Q: What does SG4 give for Cu₃Sn₄ in C2/m (applied [100]–[010] shear of +3.38%)?
A: The computed band gap E_g is 0.0 eV.

Q: What does DFT-PBEsol give for Ca₂ZnF₆ in P3̄m1 (remark: doubtful)?
A: The reciprocal of the direction-averaged inverse hole effective mass is 2.136 m0.

Task: estimate the HSEsol result for InGaSTe in P-3m1 (-1.5% biaxial strain in the (0001) plane).
Answer: computed band gap E_g 0.3 eV

Task: estimate the DFT-HSE06 result for BaSrMoWO₈ in I4̄m2.
Answer: computed band gap E_g 5.6 eV

Task: estimate the HISS result for Pt₃Hg₂ in P3̄m1 (remark: without LO-TO splitting).
Answer: highest optical phonon frequency at Γ 166 cm-1

Task: estimate the PET-OMat-S (machine-learned potential) result for Ti₂PdNi₃Al₂ in P4̄m2 (applied [001]–[100] shear of +4.5%).
Answer: elastic strain energy 6.683 meV per atom and shearing stress 3.511 GPa

Q: What does PET-OMAD-S (machine-learned potential) give for LaRu₂In₂C in P4/mmm?
A: The G_Hill is 77.66 GPa, the VRH-averaged elastic modulus E is 195.8 GPa, the C11 is 268.6 GPa, the C12 is 108.1 GPa, the C13 is 84.33 GPa and the C33 is 174.4 GPa.

Q: What does r2SCAN-L give for Ti₂PtAl₃ in R3̄m?
A: The formation enthalpy is -0.7 eV per atom.

Task: estimate the PET-OMat-S (machine-learned potential) result for TiNbAgAl₅ in P4/mmm (remark: without LO-TO splitting).
Answer: highest optical phonon frequency at Γ 326 cm-1

Q: What does optB88-vdW give for ScNbO₄ in C2/m?
A: The computed band gap E_g is 3.3 eV.
In the lab, ScNbO4 (monoclinic wolframite-type, P2/c) shows a band gap of 4.8 eV (powder, UV-vis diffuse reflectance).

Task: estimate the DFT-r2SCAN result for rutile GeO₂ in P4₂/mnm (biaxially strained by -0.75% in the (110) plane).
Answer: static ε_r 13
In experiments on unstrained GeO2 (P42/mnm), the static permittivity is 14.5 (single crystal, in the basal plane, infrared reflectance).

Task: estimate the mTASK result for ordered Zn₀.₅Cd₀.₅At₂ in P222₁ (SL with (m, n) = (2, 2)).
Answer: reciprocal of the direction-averaged inverse hole effective mass 0.744 m0

Q: What does DFT-PBEsol give for YRhAu₂ in P4/mmm (remark: without LO-TO splitting)?
A: The highest optical phonon frequency at Γ is 193 cm-1.

Q: What does r2SCAN+rVV10 give for Y3Co2Zn in P4/mmm?
A: The computed band gap E_g is 0.0 eV.

Task: estimate the r2SCANh result for Ba₂Sr₂Ti₂Te₇Se in P1 (at p = 2 GPa).
Answer: computed band gap E_g 1.5 eV

Task: estimate the GFN1-xTB (tight binding) result for ordered Si₀.₂₅Ge₀.₇₅ in R3m (biaxially strained by +1.5% in the (0001) plane).
Answer: elastic strain energy 4.660 meV per atom and mean in-plane stress (negative in compression) 2.048 GPa

Task: estimate the PET-OMat-S (machine-learned potential) result for Al₂LaZn₃ in P6/mmm.
Answer: mean atomic volume 19 Å³/atom

Q: What does DFT-r2SCAN give for ordered In₀.₂₅Al₀.₇₅P in P3m1?
A: The unit-cell parameter a is 3.937 angstrom, the c-axis length is 12.97 angstrom, the theoretical density is 3.047 g/cm^3, the average nearest-neighbor distance is 2.392 angstrom, the shortest bond length from In to its first coordination sphere is 2.486 angstrom and the distance from indium to the furthest atom in its first coordination sphere is 2.554 angstrom.

Q: What does DFT-PBEsol give for WMoRhCu in Pmmm (remark: without LO-TO splitting)?
A: The highest optical phonon frequency at Γ is 236 cm-1.

Task: estimate the DFT-r2SCAN result for In₂Ga₃P₃As₂ in R3m (biaxially strained by +0.5% in the (112̄0) plane).
Answer: unit-cell parameter a 4.051 angstrom, c-axis length 50.00 angstrom, theoretical density 4.797 g/cm^3, average nearest-neighbor distance 2.435 angstrom, shortest bond length from As to its first coordination sphere 2.445 angstrom and distance from arsenic to the furthest atom in its first coordination sphere 2.647 angstrom

Task: estimate the optB88-vdW result for SrAg₂SiTe₄ in I222.
Answer: formation enthalpy -0.5 eV per atom

Task: estimate the BEEF-vdW result for FeSi-type CrGe (remark: doubtful).
Answer: mean atomic volume 14 Å³/atom

Task: estimate the DFT (LDA) result for WAlS₄ in P2₁/c.
Answer: computed band gap E_g 0.0 eV

Task: estimate the DFT-PBEsol result for Cs₂MgCdAsP in I2₁2₁2₁.
Answer: mean atomic volume 29 Å³/atom

Q: What does MS1 give for MoN2 in P-6m2?
A: The mean atomic volume is 10 Å³/atom.

Q: What does DFT-PBEsol give for paratellurite (TeO₂) (-1.2% [100] uniaxial strain)?
A: The computed smallest direct gap is 2.971 eV.
In the lab, unstrained TeO2 (alpha-TeO2 (paratellurite), P41212) shows a smallest direct gap of 3.79 eV (powder, diffuse reflectance spectroscopy).

Q: What does DFT-PBEsol give for Nb₄Rh in I4/m?
A: The formation enthalpy is -0.2 eV per atom.

Task: estimate the optB88-vdW result for RhPt₂Sn in P4/mmm (+1.2% [110] uniaxial strain).
Answer: density of states within about 0.2 eV of the Fermi energy 0.662 states/eV per atom and average Fermi velocity 2.905 10⁵ m/s

Task: estimate the r2SCAN+SOC result for ordered K₀.₄Na₀.₆H in C2/m.
Answer: conduction-band effective mass 0.57 m0

Task: estimate the WC result for CaSiN₂ in I4̄2d.
Answer: reciprocal of the direction-averaged inverse hole effective mass 1.274 m0

Q: What does WC give for YScAu4 in C2/m?
A: The density of states within about 0.2 eV of the Fermi energy is 0.360 states/eV per atom.

Task: estimate the r2SCAN+D3(BJ) result for SbAs₂P₉ in P1.
Answer: mean atomic volume 20 Å³/atom